Simulation summary

At the HISS level, tetragonal In4 Mn2 Sc1 [I4/mmm] shows a calculated bandgap energy of 0.00 eV.
At the HSE06+D3(BJ) level, monoclinic Pt1 Re1 S2 Se2 [Cm] shows a calculated bandgap energy of 0.00 eV.
At the PBEsol level, monoclinic Cd1 Se3 Te2 Zn4 [Cm] shows a calculated bandgap energy of 0.70 eV.
At the LDA level, monoclinic Ag2 S3 Sn1 Te1 Zn1 [Cm] (ordered, space group Cm, 100% unlike pairs) shows a calculated bandgap energy of 0.00 eV.
According to LDA, rhombohedral Li1 Se2 V1 [R3m] has a calculated bandgap energy of 0.50 eV.
At the HSE06 level, LiTaO3 [Pnma] (at 6 GPa) shows a calculated bandgap energy of 4.55 eV. Experimentally, LiTaO3 (near-stoichiometric ferroelectric LiTaO3, R3c) at ambient pressure has an optical gap of 4.7 eV (UV-visible-NIR absorption).
At the revPBE0 level, As4Se2S3 [C2/c] (-2.4% uniaxial strain along [100]) shows a calculated bandgap energy of 1.99 eV.
At the evGW@r2SCAN level, rhombohedral Cd1 La2 O6 Pt1 [R-3] (under uniaxial strain of -2.4% in the [1-100] direction) shows a calculated bandgap energy of 4.05 eV.
According to HSE06, tetragonal In1 Sb1 [P4_2/mnm] has a calculated bandgap energy of 0.35 eV. Experimentally, In1 Sb1 (ZnS type, F-43m) has a band gap of 0.17 eV (298 K).
According to revM06, orthorhombic Pb2 S1 Sn1 Te2 [Imm2] has a calculated bandgap energy of 1.73 eV.
At the r2SCAN+rVV10 level, Sc2MnTiO6 [R3] shows a calculated bandgap energy of 1.87 eV.
At the LDA (VWN) level, monoclinic Ba2 O5 Sc2 [C2/m] shows a calculated bandgap energy of 3.58 eV.
According to LDA, rhombohedral Ba1 Ga1 Pd2 [R-3m] (-1% equibiaxial strain in (0001)) has a calculated bandgap energy of 0.00 eV.
At the HSE03 level, tetragonal Bi2 O1 Pb5 Se1 [P4/mmm] shows a calculated bandgap energy of 0.00 eV.
According to LDA, Pb2RuTaO6 [P4/mmm] (at 10 GPa) has a calculated bandgap energy of 0.00 eV.
At the HSE06 level, In3SnBi [P21/m] shows a calculated bandgap energy of 0.00 eV.